PBE+D3(BJ) run on Ag2CoGeO4 (space group P-3m1), -1% biaxial strain in the (10-10) plane finished: density of states within about 0.2 eV of the Fermi energy = 0.297 states/eV per atom, E_strain = 1.556 meV/atom, ⟨σ∥⟩ (tension positive) = -1.752 GPa
PBE+D3(BJ) run on Ru₂Br₃I₃ (space group #38) finished: longest center-to-vertex distance in the Br coordination polyhedron = 2.549 Å
GGA-PBEsol run on In2O3 (space group C2/m) (remark: doubtful) finished: directional harmonic mean hole mass ⟨1/mh*⟩⁻¹ = 3.322 m0
r²SCAN run on NbV₂MoS₆ (niobium vanadium molybdenum sulfide) (space group #146), +1.5% biaxial strain in the (0001) plane (remark: doubtful: it relaxed to a cell whose proportions differ from the given one's by over 8%) finished: theoretical band gap = 0.0 eV
GGA-PBE run on L12 MnPt₃ (space group #221), spins alternating (111) planes finished: net magnetization = 0.0 μB/atom; vs expt.: MnPt3 (Pm-3m): saturation moment per atom 1.01 μB
PBE+U run on NiCr₂P₂O₁₀ (space group #14) finished: largest local magnetic moment (spin contribution) = 2.340 Bohr magnetons
GGA-PBEsol run on wurtzite GaP, +0.5% uniaxial strain along [11-20] finished: lowest zone-center optical phonon frequency (negative if imaginary) = 73.42 cm⁻¹
GGA-PBEsol run on HfSnSe₄ (hafnium tin selenide) (space group #65) finished: density of states within about 0.2 eV of the Fermi energy = 0.261 states/eV per atom
PET-OMAD-S (machine-learned potential) run on Ta2O5 (space group Pmmn), -2.25% biaxial strain in the (100) plane finished: cell volume per atom = 13 A^3/atom; vs expt.: unstrained Ta2O5 (Pmmm): volume 12.73 Å³/atom (diffraction)
GGA-PBEsol run on PbSb₂O₆ (space group #162), +0.8% biaxial strain in the (10-10) plane (remark: without LO-TO splitting) finished: highest phonon wavenumber at q = 0 (without LO–TO splitting) = 626 cm⁻¹
GGA-PBEsol run on ZrPt3Si3Ge (space group Pm), at 4 GPa finished: longest center-to-vertex distance in the Ge coordination polyhedron = 2.780 Å, volumetric strain = -2.536 %
HSE run on CsRbMnH₆ (cesium rubidium manganese hydride) (space group #216) finished: largest local magnetic moment (spin contribution) = 2.406 Bohr magnetons
GGA-PBE run on SnSi5Ge6 (space group P-4m2), +3.38% shear strain between [110] and [001] finished: nearest-neighbor distance averaged over all atoms = 2.444 Å, minimum distance from Sn to its nearest neighbors = 2.599 Å, longest center-to-vertex distance in the Sn coordination polyhedron = 2.627 Å
GGA-PBEsol run on L10 CoPt (space group P4/mmm), spins ferromagnetic (remark: doubtful: it includes the strain energy of another functional's geometry) finished: E_f = -0.1 eV per atom
GGA-PBEsol run on Co5Cu (space group P-62m), +1.2% uniaxial strain along [1-100] finished: cell volume per atom = 11 A^3/atom
GGA-PBE run on TaVO5 (space group P2/m), +1% biaxial strain in the (001) plane finished: theoretical min. direct gap = 1.401 eV
GGA-PBEsol run on SnPbSi2Ge4 (space group Fmm2), -4.5% biaxial strain in the (001) plane finished: lattice parameter along the a axis = 7.890 Å, lattice parameter b = 7.943 Å, c-axis lattice parameter = 12.30 Å, ρ_calc = 5.797 g cm⁻³, nearest-neighbor distance averaged over all atoms = 2.458 Å, minimum distance from Pb to its nearest neighbors = 2.599 Å
GGA-PBE run on FeBC (space group #186), -0.5% biaxial strain in the (11-20) plane finished: net magnetization = 0.9 μB/atom
r²SCAN run on ZnCr₂O₄ (zinc chromium oxide) (space group #141) (remark: doubtful: it includes the strain energy of another functional's geometry) finished: E_f = -2.3 eV per atom; vs expt.: ZnCr2O4 (Fd-3m): formation enthalpy -1550 kJ/mol (298 K, thermochemical tables)
GGA-PBE run on GeSi₂O₆ (space group #5), +3% biaxial strain in the (001) plane (remark: doubtful) finished: directional harmonic mean hole mass ⟨1/mh*⟩⁻¹ = 3.594 m0
PET-MAD-S 1.6 (machine-learned potential) run on alpha-Ti (space group #194) (remark: without LO-TO splitting) finished: highest phonon wavenumber at q = 0 (without LO–TO splitting) = 191 cm⁻¹
HSE03 run on zincblende InSb (space group #216), +2% uniaxial strain along [001] finished: theoretical band gap = 0.0 eV; vs expt.: unstrained InSb (zinc blende, F-43m): band gap 0.23 eV (literature experimental data extrapolated to 0 K)
GGA-PBE run on intermetallic NiFe₂ (space group #225) (remark: without LO-TO splitting) finished: highest phonon wavenumber at q = 0 (without LO–TO splitting) = 261 cm⁻¹
GGA-PBEsol run on Zn₂SeTe (space group #115) finished: GH = 25.69 GPa, Young's modulus (Voigt–Reuss–Hill average) = 66.96 GPa, C11 = 98.25 GPa, C12 = 27.36 GPa, C13 = 45.72 GPa